{"formula": "Cu2HgSiTeS3", "sg": "Cm", "xc": "DFT (PBEsol)", "energy of formation [eV/atom]": -0.32}
{"formula": "rhombohedral Pt-Cu-Zn compound Pt2CuZn", "sg": "R-3m", "xc": "HSE06 hybrid DFT", "remark": "doubtful: it includes the strain energy of another functional's geometry", "energy of formation [eV/atom]": -0.37}
{"formula": "monoclinic Pt2SSe3", "sg": "Pm", "case": "2D form, number of layers: 1", "xc": "r2SCAN+rVV10", "energy of formation [eV/atom]": -0.37}
{"formula": "Ge8Se5S3", "sg": "Cm", "xc": "HSE06 hybrid DFT", "remark": "doubtful: it includes the strain energy of another functional's geometry", "energy of formation [eV/atom]": -0.16}
{"formula": "hexagonal Hf2GeN", "sg": "P63/mmc", "xc": "OFR2", "remark": "doubtful: it includes the strain energy of another functional's geometry", "energy of formation [eV/atom]": -1.25}
{"formula": "tetragonal Fe-Rh-Pd compound Fe4RhPd4", "sg": "I4/mmm", "xc": "PET-OMat-S (machine-learned potential)", "energy of formation [eV/atom]": -0.03}
{"formula": "tetragonal barium scandium arsenide (BaSc2As2)", "sg": "I4/mmm", "xc": "vdW-DF-cx", "remark": "doubtful: it includes the strain energy of another functional's geometry", "energy of formation [eV/atom]": -1.18}
{"formula": "monoclinic SnGeSeTe", "sg": "Cc", "xc": "HSE06 hybrid DFT", "remark": "doubtful: it includes the strain energy of another functional's geometry", "energy of formation [eV/atom]": -0.19}
{"formula": "SrVCoP2", "sg": "I-4m2", "xc": "WC", "remark": "doubtful: it includes the strain energy of another functional's geometry", "energy of formation [eV/atom]": -0.90}
{"formula": "cubic Fe8Co4SiGe3", "sg": "P-43m", "xc": "DFT (PBEsol)", "energy of formation [eV/atom]": -0.25}
{"formula": "orthorhombic magnesium mercury sulfide (MgHgS2)", "sg": "Pmn21", "xc": "PET-OMAD-S (machine-learned potential)", "energy of formation [eV/atom]": -0.80}
{"formula": "orthorhombic Li-Zr-Cu-Au compound LiZrCu2Au2", "sg": "Imm2", "xc": "DFT-LDA", "remark": "doubtful: it includes the strain energy of another functional's geometry", "energy of formation [eV/atom]": -0.25}
{"formula": "hexagonal cesium potassium sodium arsenide (Cs4KNaAs2)", "sg": "P-6m2", "xc": "DFT-LDA", "remark": "doubtful: it includes the strain energy of another functional's geometry", "energy of formation [eV/atom]": -0.48}
{"formula": "fergusonite YNbO4", "sg": "C2/c", "xc": "DFT (PBEsol)", "energy of formation [eV/atom]": -3.30}
{"formula": "ScPtGaAl", "sg": "Cmc21", "xc": "r2SCAN+SOC", "energy of formation [eV/atom]": -1.01}
{"formula": "hexagonal indium selenide (In2Se)", "sg": "P63/mmc", "xc": "DFT (PBEsol)", "energy of formation [eV/atom]": -0.27}
{"formula": "trigonal Y-Pt-In-Ga compound Y2Pt4InGa", "sg": "P-3m1", "xc": "SevenNet-l3i5 (machine-learned potential)", "energy of formation [eV/atom]": -1.01}
{"formula": "orthorhombic bismuth aluminum oxide (BiAlO3)", "sg": "Pcca", "xc": "HSE06 hybrid DFT", "energy of formation [eV/atom]": -2.11}
{"formula": "rhombohedral Hf-Zr-Fe compound HfZr2Fe9", "sg": "R-3m", "xc": "PET-OMat-S (machine-learned potential)", "energy of formation [eV/atom]": -0.21}
{"formula": "α-Si3N4", "sg": "P31c", "xc": "HSE06 hybrid DFT", "energy of formation [eV/atom]": -1.19, "lab value": "formation enthalpy = -828.7 kJ/mol, or -1.227 eV/atom (powder, 298.15 K, fluorine combustion calorimetry)"}
{"formula": "monoclinic SrSeO3", "sg": "P21/m", "xc": "MACE-MPA-0 (machine-learned potential)", "energy of formation [eV/atom]": -2.06, "lab value": "SrSeO3 (phase not stated): formation enthalpy = -250.4 kcal/mol (298 K)"}
{"formula": "W2CoNi2Si4", "sg": "Imm2", "xc": "vdW-DF2", "energy of formation [eV/atom]": 0.12}
{"formula": "Tc2PdPtO8", "sg": "P-1", "xc": "SevenNet-0 (machine-learned potential)", "energy of formation [eV/atom]": -1.02}
{"formula": "monoclinic La10N2O4Se7S", "sg": "Cm", "xc": "DFT (PBEsol)", "energy of formation [eV/atom]": -2.48}